orthorhombic Ti3MoCo2Ge3 in Amm2 / r2SCAN meta-GGA / N(E) within ~0.4 eV of E_F 0.573 states/eV per atom
monoclinic HfPdSi in P2_1/m, (010)-oriented surface, 7.8 Å slab / HSE06 hybrid DFT / computed band gap 0.00 eV
Pt2CuAl6 in Immm, neutral Al-on-Cu antisite, 36-atom cell, from the pure elements / GGA-PBEsol / formation energy 0.78 eV
Ta2Pd3 in I4/mmm / GGA-PBEsol / bulk modulus B 217 GPa
ScAuSn in P63mc, (10-10) surface, 7.8 Å film / r2SCAN meta-GGA / vacuum work function 4.47 eV
tetragonal Pb2HfRuO6 in I4/m, (100)-oriented surface, 11.3 Å slab / r2SCAN meta-GGA / magnetization M 0.20 μB/atom
tetragonal Rb2NaIrCl6 in I4/m, neutral Cl vacancy (6-fold site), relative to the pure elements, supercell of 30 atoms / HSE06 hybrid DFT (remark: doubtful: it includes the strain energy of another functional's geometry) / formation energy 2.67 eV
tetragonal BaZrO3 (barium zirconate) in I4/mcm, Zr-site Ca, Ca doping level: 12.5% / HSE12s / computed largest energy gap near the Fermi level 4.439 eV / computed HOMO-LUMO energy gap ΔE_HL 0.000 eV / total spin magnetic moment of the cell 2 μ_B / maximum local spin moment 0.260 μ_B [measured: undoped BaZrO3 (cubic perovskite, Pm-3m): band gap = 4.74 eV (UV-visible transmittance)]
cubic BaSrTiSnO6 in F-43m / r2SCAN meta-GGA / ΔE_f -2.98 eV/atom
VCo3Ni4 in I4/mmm / PBEsol+SOC / N(E) within ~0.2 eV of E_F 1.183 states/eV per atom / maximum local spin moment 1.681 μ_B / largest absolute orbital contribution to an atom's magnetic moment 0.088 μ_B
monoclinic Pt6Ni2Al in C2/m, (100)-oriented surface, 8.1 Å slab / HSE06 hybrid DFT (remark: doubtful: it includes the strain energy of another functional's geometry) / surface energy γ 1.99 J/m2
rhombohedral PtNi2Si3 in R3m, Si-site Bi (site 1 of 3), 1-in-12 replacement / PET-OMAD-S (machine-learned potential) / ΔE_sub 1.56 eV
monoclinic ordered Ta0.25Nb0.75W2 in Cm / GGA-PBEsol / longitudinal wave velocity of the polycrystalline aggregate 5.160 km s⁻¹ / transverse elastic wave velocity in the polycrystal 2.720 km s⁻¹ / θ_D^el 357.7 K
LaRhCuZn in R3m, (11-20) surface, 4.3 Å film / GGA-PBEsol / computed band gap 0.00 eV
monoclinic PbCd3Se2Te2 in Pm / HSE06 hybrid DFT / computed largest energy gap near the Fermi level 1.652 eV / computed HOMO-LUMO energy gap ΔE_HL 1.652 eV
monoclinic Mn2Ag2AsS6 in C2/m / HSE06 hybrid DFT (remark: not the ground state) / computed band gap 0.00 eV
AgInSe2 in Pna21, (100) surface, 3.7 Å film / r2SCAN meta-GGA / CBM depth below vacuum 3.65 eV
rhombohedral LaIrNi2 in R3m, (11-20)-oriented surface, 6.3 Å slab / DFT-LDA / vacuum work function 3.98 eV
stannite copper zinc germanium selenide, Zn-site Hg, 1-in-4 replacement / rev-vdW-DF2 / computed HOMO-LUMO energy gap ΔE_HL 0.000 eV
monoclinic Ba2ZnAsSb in P2_1/m / SevenNet-0 (machine-learned potential) / V/N 36.4 Å^3/atom
orthorhombic Zr4IrPt7Ag4 in Immm, middle pair / HSE06 hybrid DFT (remark: doubtful: it includes the strain energy of another functional's geometry) / pair binding energy (negative = bound) 0.009 eV
tetragonal ScPd4As2 in P4_2/mnm, (001)-oriented surface, 10.0 Å slab / GGA-PBEsol / surface energy γ 1.34 J/m2
tetragonal Y4Rh in I-42d, Rh-site Pd, 1-in-6 replacement / WC / N(E) within ~0.4 eV of E_F 1.239 states/eV per atom / total spin magnetic moment of the cell 0.025 μ_B / maximum local spin moment 0.002 μ_B
ordered AuBr0.5I0.5, 2D sheet / rMGGAC (remark: doubtful) / ionisation energy 5.12 eV